{"compound": "Fe1 Ni2 Pd1", "space_group": "P4/mmm", "method": "DFT-PBEsol", "a-axis length [Å]": 3.629, "cell length c [Å]": 3.582, "volumetric mass density [g/cm³]": 9.846, "average distance from each atom to its closest neighbor [Å]": 2.549, "avg. distance from Pd to its 12 NNs [Å]": 2.555}
{"compound": "Ge1 Mn1 Mo1 V1", "space_group": "F-43m", "method": "DFT-PBEsol", "remark": "not the ground state", "a-axis length [Å]": 5.936, "volumetric mass density [g/cm³]": 8.716, "average distance from each atom to its closest neighbor [Å]": 2.570, "avg. distance from V to its 8 NNs [Å]": 2.570}
{"compound": "Cu4 Rh1 Ti1", "space_group": "F-43m", "method": "DFT-r2SCAN", "a-axis length [Å]": 6.693, "volumetric mass density [g/cm³]": 8.970, "average distance from each atom to its closest neighbor [Å]": 2.501, "avg. distance from Cu to its 6 NNs [Å]": 2.366}
{"compound": "Ta3Ru", "space_group": "Cmcm", "method": "DFT-r2SCAN", "a-axis length [Å]": 6.474, "b lattice parameter [Å]": 9.065, "cell length c [Å]": 4.554, "volumetric mass density [g/cm³]": 16.00, "average distance from each atom to its closest neighbor [Å]": 2.774, "avg. distance from Ru to its 8 NNs [Å]": 2.782}
{"compound": "H6 Mg1 Sr2", "space_group": "P-3m1", "lab value": "a = 5.561, c = 4.171 Å (293 K, powder diffraction)", "method": "DFT-HSE06", "a-axis length [Å]": 5.467, "cell length c [Å]": 4.189, "volumetric mass density [g/cm³]": 3.149, "average distance from each atom to its closest neighbor [Å]": 2.081, "avg. distance from Sr to its 12 NNs [Å]": 2.651}
{"compound": "Ce1 Cl1 Se1", "space_group": "P4/nmm", "method": "DFT-PBEsol", "a-axis length [Å]": 4.253, "cell length c [Å]": 7.684, "volumetric mass density [g/cm³]": 6.082, "average distance from each atom to its closest neighbor [Å]": 2.927, "avg. distance from Cl to its 8 NNs [Å]": 2.966}
{"compound": "Ni1 Si1 V1", "space_group": "P63/mmc", "method": "DFT-r2SCAN", "a-axis length [Å]": 3.967, "cell length c [Å]": 5.199, "volumetric mass density [g/cm³]": 6.456, "average distance from each atom to its closest neighbor [Å]": 2.393, "avg. distance from Ni to its 3 NNs [Å]": 2.290}
{"compound": "Mo3 Nb1 Ta2", "space_group": "R-3m", "method": "DFT-r2SCAN", "a-axis length [Å]": 5.244, "cell length c [Å]": 13.10, "volumetric mass density [g/cm³]": 11.85, "average distance from each atom to its closest neighbor [Å]": 2.780, "avg. distance from Mo to its 6 NNs [Å]": 2.634}
{"compound": "anatase-type tin dioxide", "lab value": "SnO2 (tetragonal, P42/mnm): density = 7 g/cm³", "method": "DFT-PBEsol", "a-axis length [Å]": 4.015, "cell length c [Å]": 10.26, "volumetric mass density [g/cm³]": 6.051, "average distance from each atom to its closest neighbor [Å]": 2.065, "avg. distance from Sn to its 6 NNs [Å]": 2.071}
{"compound": "Ge1 S1 Sc2", "space_group": "R-3m", "method": "DFT-PBEsol", "a-axis length [Å]": 3.709, "cell length c [Å]": 18.78, "volumetric mass density [g/cm³]": 4.334, "average distance from each atom to its closest neighbor [Å]": 2.641, "avg. distance from Ge to its 6 NNs [Å]": 2.675}
{"compound": "Ag1 Al2 Hg1 O4", "space_group": "P-6m2", "method": "DFT-r2SCAN", "a-axis length [Å]": 2.889, "cell length c [Å]": 12.84, "volumetric mass density [g/cm³]": 7.630, "average distance from each atom to its closest neighbor [Å]": 2.001, "avg. distance from Al to its 6 NNs [Å]": 1.920}
{"compound": "NaCl-type potassium bromide", "lab value": "a = 6.58 Å (rock-salt, powder X-ray diffraction), density = 2.75 g/cm³ (cubic, specific gravity)", "method": "DFT-PBEsol", "a-axis length [Å]": 6.556, "volumetric mass density [g/cm³]": 2.805, "average distance from each atom to its closest neighbor [Å]": 3.278, "avg. distance from K to its 6 NNs [Å]": 3.278}
{"compound": "Sc3Zr", "space_group": "P21/m", "method": "DFT-r2SCAN", "a-axis length [Å]": 7.702, "b lattice parameter [Å]": 3.295, "cell length c [Å]": 7.754, "volumetric mass density [g/cm³]": 3.838, "average distance from each atom to its closest neighbor [Å]": 3.169, "β angle of the conventional unit cell [°]": 96.09}
{"compound": "ZnSnO3 (zinc metastannate)", "system": "ultrathin sheet, 2L, θ = 0°, O aligned over a deeper O atom", "method": "r2SCAN+D3(BJ)", "a-axis length [Å]": 3.250, "average distance from each atom to its closest neighbor [Å]": 2.015, "z_max − z_min of the atomic positions [Å]": 11.19, "interlayer separation d (center to center) [Å]": 6.848}
{"compound": "Co4PtNi", "space_group": "P6/mmm", "method": "DFT-PBEsol", "a-axis length [Å]": 3.979, "cell length c [Å]": 4.974, "volumetric mass density [g/cm³]": 11.92, "average distance from each atom to its closest neighbor [Å]": 2.360, "avg. distance from Co to its 11 NNs [Å]": 2.504}
{"compound": "SnHgSe2", "system": "sheet, two layers, parallel, Se over a hollow", "method": "r2SCAN+D3(BJ)", "a-axis length [Å]": 4.210, "average distance from each atom to its closest neighbor [Å]": 2.674, "z_max − z_min of the atomic positions [Å]": 13.10, "interlayer separation d (center to center) [Å]": 8.040}
{"compound": "Rh1 Sn2", "space_group": "Cmce", "lab value": "Rh1 Sn2 (CoGe2 type): density = 9.39 g/cm³ (low-temperature form)", "method": "DFT-r2SCAN", "a-axis length [Å]": 12.32, "b lattice parameter [Å]": 6.328, "cell length c [Å]": 6.327, "volumetric mass density [g/cm³]": 9.162, "average distance from each atom to its closest neighbor [Å]": 2.762, "avg. distance from Sn to its 4 NNs [Å]": 2.772}
{"compound": "In2 S1 Se1", "system": "ultrathin sheet", "method": "r2SCAN+D3(BJ)", "a-axis length [Å]": 3.939, "average distance from each atom to its closest neighbor [Å]": 2.584, "z_max − z_min of the atomic positions [Å]": 5.238}
{"compound": "LaNi2In", "space_group": "Pmma", "method": "DFT-r2SCAN", "a-axis length [Å]": 5.271, "b lattice parameter [Å]": 4.100, "cell length c [Å]": 7.159, "volumetric mass density [g/cm³]": 7.967, "average distance from each atom to its closest neighbor [Å]": 2.610, "avg. distance from In to its 4 NNs [Å]": 2.688}
{"compound": "Ge2SeTe", "system": "sheet, two layers, parallel, Se over Ge", "method": "rev-vdW-DF2", "a-axis length [Å]": 3.921, "average distance from each atom to its closest neighbor [Å]": 2.684, "z_max − z_min of the atomic positions [Å]": 14.24, "interlayer separation d (center to center) [Å]": 8.913}
{"compound": "HfRh2P2", "space_group": "P-3m1", "method": "DFT-r2SCAN", "a-axis length [Å]": 3.846, "cell length c [Å]": 6.040, "volumetric mass density [g/cm³]": 9.576, "average distance from each atom to its closest neighbor [Å]": 2.380, "avg. distance from P to its 7 NNs [Å]": 2.482}
{"compound": "Nb1 W5", "space_group": "C2/m", "method": "DFT-r2SCAN", "a-axis length [Å]": 10.09, "b lattice parameter [Å]": 3.185, "cell length c [Å]": 6.374, "volumetric mass density [g/cm³]": 17.30, "average distance from each atom to its closest neighbor [Å]": 2.743, "β angle of the conventional unit cell [°]": 108.4}
{"compound": "cubic strontium titanate", "space_group": "Pm-3m", "lab value": "a = 3.905 Å, density = 5.11 g/cm³ (298 K)", "method": "DFT-HSE06", "a-axis length [Å]": 3.898, "volumetric mass density [g/cm³]": 5.145, "average distance from each atom to its closest neighbor [Å]": 2.110, "avg. distance from Sr to its 12 NNs [Å]": 2.756}
{"compound": "Ge1 Ni3 Te2", "system": "ultrathin sheet, bilayer, 180° twist, Te on top of Te", "method": "r2SCAN+D3(BJ)", "a-axis length [Å]": 3.900, "average distance from each atom to its closest neighbor [Å]": 2.458, "z_max − z_min of the atomic positions [Å]": 13.90, "interlayer separation d (center to center) [Å]": 8.766}